Calculated properties

spinel CdCr2S4 (space group Fd-3m), +2.25% biaxial strain in the (001) plane / PBE (remark: without LO-TO splitting) / highest phonon wavenumber at q = 0 (without LO–TO splitting): 357 1/cm; vs expt.: unstrained CdCr2S4 (cubic spinel, Fd-3m): highest zone-centre phonon 396 cm⁻¹ (single crystal, Raman scattering)
orthorhombic Zr2HfSiO8 (space group Pmmm), at 7.5 GPa / PBEsol / volume: 11.2 Å3/atom
orthorhombic HgCdTe2 (space group Pmn21) / PBE (remark: without LO-TO splitting) / highest phonon wavenumber at q = 0 (without LO–TO splitting): 138 1/cm
rhombohedral Co2La3 (space group R-3) / LDA (remark: doubtful: it includes the strain energy of another functional's geometry) / formation energy from the elements: -0.04 eV per atom
YLuSi2O7 (space group C2), +1.6% uniaxial strain along [001] / r2SCAN / volume: 12.9 Å3/atom
trigonal GaScCu2O4 (space group P-3m1) / PBE / volume: 12.3 Å3/atom
tetragonal AuHf2 (space group I4/mmm) / PBE / volume: 20.5 Å3/atom; vs expt.: volume 20.19 Å³/atom (diffraction)
ScTaP2Cl2 (space group P2/m) / rev-vdW-DF2 / mean density of states in a window of roughly ±0.2 eV centred on EF: 0.291 states/eV per atom